Calculated properties

W3Si5Ge (space group C2)
functional: PBEsol
volume: 13.6 Å³ per atom

CoAlSb (space group No. 216)
functional: LDA
volume: 16.0 Å³ per atom

ScSiTe3 (space group P-31m)
functional: r2SCAN+rVV10
volume: 30.7 Å³ per atom

Hf$_{4}$TaW$_{3}$Si$_{4}$ (space group No. 121), -1.5% (001) biaxial strain
functional: r2SCAN
volume: 16.6 Å³ per atom

KNa$_{2}$Au$_{3}$BiSb (space group No. 160)
functional: WC
volume: 26.1 Å³ per atom

Mg$_{4}$Nb$_{2}$O$_{9}$ (space group No. 176)
functional: PBEsol
volume: 11.1 Å³ per atom
experiment: Mg4Nb2O9 (P-3c1): volume = 10.79 Å³/atom (diffraction)

NaGaIn2Cl6 (space group R-3)
functional: rev-vdW-DF2
volume: 25.6 Å³ per atom

MgHfRuPt (space group No. 216)
functional: AM05
volume: 16.0 Å³ per atom

Rb$_{2}$Na$_{2}$ZrS$_{3}$Se (space group No. 1)
functional: PBEsol
volume: 34.9 Å³ per atom

LaAuO (space group No. 129)
functional: MS0
volume: 20.4 Å³ per atom

TlSe-type InGaSe$_{2}$ (space group No. 140)
functional: PBEsol
volume: 24.5 Å³ per atom

Ga2BN2As (space group Imm2)
functional: PET-MAD-S 1.6+D3(BJ) (machine-learned potential)
volume: 12.0 Å³ per atom